Calculated properties

PbSm2ZrO7 (space group #13); HSE06 (remark: 4f levels left out); theoretical least direct gap 3.45 eV
NaPrTe2 (space group #140); r2SCAN+rVV10 (remark: 4f moments left out); net moment 0.00 μB/atom
TiVC2 (space group P4/nmm); r2SCAN; net moment 0.00 μB/atom
Lu6Nb3C8 (space group #1); r2SCAN; shear modulus 115 GPa; Young's modulus 269 GPa
Li2BaAl2O2N2 (space group #84); r2SCAN; net moment 0.00 μB/atom
MnAs2(100) surface (space group #58); r2SCAN; work function 4.86 eV
VW (space group #227); r2SCAN; density 13.38 g/cm³; energy above competing phases 1 meV/atom; cohesive energy 6.40 eV/atom; states at Fermi level 0.96 per eV per atom
Sr2Ir3Ga (space group #166); r2SCAN; density 11.89 g/cm³; energy above competing phases 89 meV/atom; cohesive energy 5.04 eV/atom; states at Fermi level 0.58 per eV per atom
CsAuTe (space group Pmma), (011) surface; r2SCAN; surface energy 0.19 J/m2
K2PdSi5S12 (space group #127); r2SCAN; shear modulus 9 GPa; Young's modulus 21 GPa
TaWTcC2N (space group #38); PBEsol; volume 10.2 Å³/atom
In4Al4SbAs7 (space group #3), interstitial H; the study of a defect in HSE06 (with r2SCAN+rVV10's lattice and size correction); defect's donor level by HSE06, below the conduction-band bottom 0.54 eV; defect's acceptor level by HSE06, above the valence-band top 0.85 eV; defect's deepest level by HSE06, from the nearer band edge 0.54 eV; formation energy of interstitial H⁺ at the valence-band top, from H2 gas, by HSE06 1.08 eV
MgTa2O6 (space group Pbcn); r2SCAN; bulk modulus 156 GPa; vs experiment: MgTa2O6 (P42/mnm): bulk modulus = 205.8 GPa (powder, high-pressure synchrotron X-ray diffraction)
Fe3Co7 (space group #65); r2SCAN; energy of formation -0.12 eV/atom
Hf3Cu2Ag (space group #129), neutral missing Cu atom, Cu-rich; r2SCAN; defect formation energy 1.29 eV
LuScCu4(100) surface (space group #216); RPBE; adsorption energy of C by RPBE 2.15 eV
LiMnO4 (lithium permanganate) (space group #12); r2SCAN+rVV10; theoretical band gap 1.71 eV
Mg6RhSn10SbO30(010) surface (space group #8); r2SCAN; surface energy 1.01 J/m2
Ni12Pd4B (space group #63); r2SCAN; bulk modulus 196 GPa
Ba5Sn2O9 (space group #5); HSE06; theoretical least direct gap 4.31 eV
Ba2ZnP2 (space group Ibam), (100) surface; the study of adsorption in HSE06 (starting from r2SCAN's structures); adsorption energy of CO by HSE06 -0.23 eV
PbMo3O6(PO4)2 (space group #11); r2SCAN+U; shear modulus 26 GPa; Young's modulus 70 GPa
HgMnTeO6 (space group #163); r2SCAN; density 7.19 g/cm³; energy above competing phases -37 meV/atom; cohesive energy 3.81 eV/atom
NaTa3N4 (space group #194); r2SCAN (remark: the magnetic order is undecided); net moment 0.00 μB/atom
Mg7Sc14Ti2Te28Se4 (space group #8); r2SCAN+rVV10; theoretical band gap 0.52 eV
CuSi2N3 (space group #36); r2SCAN; electronic permittivity by r2SCAN 5.29
CsRbK2HfO4 (space group #46); r2SCAN+rVV10; density 4.36 g/cm³; energy above competing phases 65 meV/atom; cohesive energy 4.62 eV/atom
Rb2LiY4CuTa8O28 (space group #5); HSE06; volume 14.1 Å³/atom
Ba23HfN8F24 (space group #8); r2SCANh; volume 22.6 Å³/atom
Y4ScSi3 (space group #140); r2SCAN; volume 23.5 Å³/atom
Sr3IrO6 (space group #14); r2SCAN+rVV10; density 6.30 g/cm³; energy above competing phases 19 meV/atom; cohesive energy 5.40 eV/atom
Sc2Co3Ga (space group #194); r2SCAN; bulk modulus 122 GPa